Calculated properties

Calculations on MoCoAl₅ [P4/mmm] with optB88-vdW yield a magnetic moment per atom of 0.1 μB per atom.

Calculations on CrHfAs₂ [P3̄m1] (+2% equibiaxial strain in (0001)) with DFT-LDA yield a magnetic moment per atom of 0.0 μB per atom.

With r2SCAN meta-GGA, we obtain for 1T-MnSe2 [P-3m1] (+2.25% biaxial strain in the (0001) plane) a magnetic moment per atom of 1.0 μB per atom. When MnSe2 (P-3m1) is measured, the saturation moment per atom is 1.3 μB (monolayer, film, approximate, MBE-grown on GaSe-seeded GaAs).

Calculations on V₃Mn₆Al₂Ga [Immm] with r2SCAN meta-GGA (remark: doubtful) yield a magnetic moment per atom of 1.1 μB per atom.

With MGGAC, we obtain for RbFeF₆ [R3̄m] a magnetic moment per atom of 0.4 μB per atom.

With DFT (PBEsol), we obtain for Mn3N [P6322] (remark: not the ground state) a magnetic moment per atom of 0.6 μB per atom.

With DFT (PBEsol), we obtain for Ca₅VO₆ [C2/m] (under uniaxial strain of +1% in the [010] direction) (remark: not the ground state) a magnetic moment per atom of 0.2 μB per atom.

Calculations on TiCoGe [P-62m] with BEEF-vdW yield a magnetic moment per atom of 0.1 μB per atom.

Calculations on Co₂FeAl [Fm3̄m] with DFT-LDA yield a magnetic moment per atom of 1.2 μB per atom. Experimentally, it has a saturation moment per atom of 1.38 μB (at 4.2 or 5 K).

Calculations on Hf₂ZrTa₃Mn₆ [Cmmm] with optB88-vdW yield a magnetic moment per atom of 0.0 μB per atom.

Calculations on FeNbO4 [Pnc2] (on the lattice of ScNbO4) with TPSS yield a magnetic moment per atom of 0.8 μB per atom.

Calculations on CuC₂N₂O₂ [P1̄] with HISS (remark: not the ground state) yield a magnetic moment per atom of 0.1 μB per atom.

Calculations on NaMoCl₆ [R3̄] with SCAN yield a magnetic moment per atom of 0.1 μB per atom.

With MS0, we obtain for Pb₂Fe₂OS₂F₂ [I4/mmm] (under 2 GPa pressure) a magnetic moment per atom of 0.9 μB per atom.

Calculations on L12 Mn₃Pt [Pm3̄m] (under uniaxial strain of +1.2% in the [110] direction) with WC yield a magnetic moment per atom of 2.8 μB per atom.

Calculations on Co₄N [Pm3̄m] (+0.8% equibiaxial strain in (001)) with rVV10 yield a magnetic moment per atom of 1.3 μB per atom.

With r2SCAN+D3(BJ), we obtain for MgLa₂VO₆ [R3̄] a magnetic moment per atom of 0.1 μB per atom.

With LDA+SOC, we obtain for L10 MnNi [P4/mmm] a magnetic moment per atom of 0.0 μB per atom.

With optPBE-vdW, we obtain for TiVBr₆ [P3̄1m] (at the lattice parameters of HfVBr₆) a magnetic moment per atom of 0.0 μB per atom.

Calculations on MgLu₂IrO₆ [R3̄] with DFT (PBEsol) yield a magnetic moment per atom of 0.1 μB per atom.

Calculations on Fe3Ge [Fm-3m] (-1.2% uniaxial strain along [111]) with HSE06 hybrid DFT yield a magnetic moment per atom of 2.1 μB per atom. In experiments on unstrained Fe3Ge (Fm-3m), the saturation moment per atom is 1.323 μB (saturation magnetisation).

Calculations on ZrVRu₂ [P4/mmm] with r2SCAN meta-GGA yield a magnetic moment per atom of 0.3 μB per atom.

With HSE06 hybrid DFT, we obtain for ErTeF [P4/nmm] a magnetic moment per atom of 0.9 μB per atom.

Calculations on CoAs₂O₆ [P3̄1m] with EV93 (remark: not the ground state) yield a magnetic moment per atom of 0.3 μB per atom.